formula; space group; system; functional; remark; result; measured
trigonal VSeTe; P-3m1; -; LDA (VWN); -; "density of states at the Fermi energy 0.407 states/eV per atom; spin polarisation near the Fermi level -3.57 %; largest local spin magnetic moment μ_spin 0.702 Bohr magnetons"; -
monoclinic scandium indium aluminum nitride (ScInAlN3); C2/m; -; PBE+D2; -; calculated direct band gap 2.107 eV; -
CaMgS2; P4/mmm; -; r²SCAN; -; CBM effective mass 0.35 m_0; -
hexagonal scandium tantalum carbide (ScTaC2); P63/mmc; biaxial ε∥ = +0.5%, (11-20) plane; PBE; -; strain along the (11-20) plane normal -0.293 %; -
orthorhombic ordered Ga0.75Al0.25P0.75Sb0.25; Pmm2; -; GFN1-xTB (tight binding); -; bulk modulus B0 68 GPa; -
HfZrO4; Pc; +0.5% biaxial strain in the (100) plane; PBE; -; atomic volume 12 Å³ per atom; -
orthorhombic zinc tin oxide (ZnSnO2); Imma; at 6 GPa; PBEsol; -; atomic volume 14 Å³ per atom; -
ScN; Fm-3m; on the lattice of TiN; PBE; -; "avg. NN distance rNN 2.125 Å; mean Sc-site bond distance (CN = 6) 2.125 Å"; -
monoclinic ordered Ga0.75Al0.25P0.75As0.25; Cm; -; PBE; -; CBM effective mass 0.12 m_0; -
B2 CdAg; -; -; SevenNet-l3i5 (machine-learned potential); -; "single-crystal elastic constant C11 72.03 GPa; single-crystal elastic constant C12 79.70 GPa; single-crystal elastic constant C44 22.47 GPa"; -
rhombohedral ordered Mg0.5Zn0.5O; R-3m; -; PBEsol; without LO-TO splitting; highest Γ-point phonon frequency 614 cm-1; -
beta-Li3Sb; -; biaxial ε∥ = -2.4%, (111) plane; PBEsol; -; CBM effective mass 0.37 m_0; -
cubic barium antimonide (BaSb2); Pa-3; -; PBEsol; -; "electronic density of states near the Fermi level (within about 0.4 eV) 1.203 states/eV per atom; energy difference ΔE with respect to the P21/m phase 550.5 meV per atom"; -
rock-salt MgS; Fm-3m; -; PBE; -; "unit cell dimension a 5.230 Å; calculated density 2.617 g cm⁻³; avg. NN distance rNN 2.615 Å; minimum distance from Mg to its nearest neighbors 2.615 Å; maximum distance from Mg to its first-shell neighbors 2.615 Å"; a = 5.2 Å (298 K, X-ray powder diffraction), density 2.66 g/cm³ (NaCl type)
hexagonal ordered W0.5Mo0.5S2; P-6m2; biaxial ε∥ = +1.5%, (0001) plane; PET-OMAD-S+D3(BJ) (machine-learned potential); -; "strain energy 6.999 meV per atom; mean biaxial stress (tension positive) 4.434 GPa"; -
orthorhombic Zn-Al compound ZnAl; Cmmm; -; optB86b-vdW; -; "electronic density of states near the Fermi level (within about 0.2 eV) 0.372 states/eV per atom; average vF 13.29 10⁵ m/s"; -
tetragonal Re-Ag-Ga compound Re2AgGa; P4/mmm; -; r²SCAN; -; "electronic density of states near the Fermi level (within about 0.2 eV) 0.848 states/eV per atom; average vF 4.563 10⁵ m/s"; -
monoclinic ordered Ge0.75Si0.25; Cm; biaxial ε∥ = -1.5%, (001) plane; PET-MAD-S 1.6 (machine-learned potential); -; "strain energy 4.325 meV per atom; mean biaxial stress (tension positive) -2.115 GPa"; -
orthorhombic tungsten molybdenum silicide (W2MoSi6); C222; biaxial ε∥ = +0.5%, (001) plane; PET-OMAD-S+D3(BJ) (machine-learned potential); -; atomic volume 13 Å³ per atom; -
monoclinic Ni-Cu compound Ni2Cu3; C2/m; biaxial ε∥ = -0.75%, (100) plane; PBE; -; atomic volume 11 Å³ per atom; -
orthorhombic tungsten molybdenum oxide (W2MoO9); Cmmm; -; PET-MAD-S 1.6 (machine-learned potential); -; atomic volume 15 Å³ per atom; -
rhombohedral potassium sodium bromide (KNaBr3); R-3c; -; LAK; -; calculated bandgap energy 0.0 eV; -
monoclinic titanium vanadium niobium oxide (TiV2NbO8); Pm; +6.75% shear deformation between [010] and [100]; r²SCAN; -; net spin moment 0.2 μ_B/atom; -
tetragonal lithium lanthanum titanium oxide (LiLaTi2O6); P4/mmm; -; SevenNet-l3i5 (machine-learned potential); -; formation energy per atom -3.0 eV per atom; -